DFT-LDA predicts that In2PAs in R-3m has a calculated band gap of 0.0 eV.
HSE06@PBE predicts that sodium yttrium sulfide (NaYS2) in R-3m has a calculated band gap of 3.4 eV. In the lab, NaYS2 (R-3m) shows a band gap of 4.01 eV (doped, band edge in photoluminescence excitation).
GLLB-SC gives a sheet of BiSb3Te6 (+3% biaxial strain in its plane) a calculated band gap of 1.0 eV.
HSE06@PBE predicts that perovskite sodium zinc fluoride (-1.5% biaxial strain in the (001) plane) has a calculated band gap of 6.4 eV.
HSE06 hybrid DFT gives KCrP2S7 in C2 a calculated band gap of 2.9 eV.
GW (G₀W₀@PBEsol) gives SiZrO4 in P-4m2 (at 3 GPa) a calculated band gap of 3.7 eV. In the lab, SiZrO4 (phase not stated) at ambient pressure shows a band gap of 6.5 eV (approximate).
revTPSS predicts that Ni2OSI2 in Pmm2 (on the lattice of Ni2OSBr2) has a calculated band gap of 0.0 eV.
PBE+D3(BJ) predicts that PdAs2 in I4/mmm (+2.4% biaxial strain in the (001) plane, other dimensions held) has a calculated band gap of 0.0 eV.
HSE03 predicts that InAlN2 in Pmn21 (at 6 GPa) has a calculated band gap of 2.0 eV. Measurements on Al0.5In0.5N (alloy, wurtzite, P63mc) find an optical gap of 2.56 eV (film, sputtered on sapphire, degenerate n-type 10^20-10^21 cm-3, Burstein-Moss shifted).
PW91 predicts that MgZnO2 in P3m1 has a calculated band gap of 1.8 eV. When Mg0.5Zn0.5O (alloy) is measured, the band gap is 4.5 eV (film).
GLLB-SC predicts that α-sodium aluminate in R-3m (-1.2% biaxial strain in the (0001) plane) has a calculated band gap of 8.6 eV.
GW (G₀W₀@PBE) gives Al2GeSiO7 in Cm a calculated band gap of 6.2 eV.
DFT-LDA gives a free-standing 2D crystal of Sb2STe2 (-0.75% biaxial strain in its plane) a calculated band gap of 0.8 eV.
DFT-LDA predicts that WMo in Cmmm (+1.5% uniaxial strain along [001], other dimensions held) has a calculated band gap of 0.0 eV.
DFT (PBE) gives Ta2WMoS8 in Pmm2 (+1.6% uniaxial strain along [100]) a calculated band gap of 0.0 eV.
r2SCAN meta-GGA gives YPdZnAl in F-43m (on the lattice of ScPdZnAl) a calculated band gap of 0.0 eV.
GLLB-SC gives Mo4Te3S5 in Cm (-1.5% biaxial strain in the (100) plane, other dimensions held) a calculated band gap of 0.6 eV.
HSEsol gives Mn2HgTe3 in I-4m2 (spins alternating (110) planes) a calculated band gap of 1.9 eV.
GW (G₀W₀@PBE) predicts that InGaAlAs3 in Cm (+1% uniaxial strain along [001]) has a calculated band gap of 1.3 eV.
HSEsol predicts that LuPb2TaO6 in R3 has a calculated band gap of 2.6 eV.
HSE06@PBE gives K2NaAs in P63/mmc a calculated band gap of 0.8 eV.
DFT (PBE) predicts that Fe2CoPt in Cmcm has a calculated band gap of 0.0 eV.
DFT-LDA predicts that HfSnSi2O8 in I-4m2 (+2% biaxial strain in the (110) plane) has a calculated band gap of 2.0 eV.
AM05 gives titanium orthosilicate (TiSiO4) in F-43m a calculated band gap of 4.0 eV.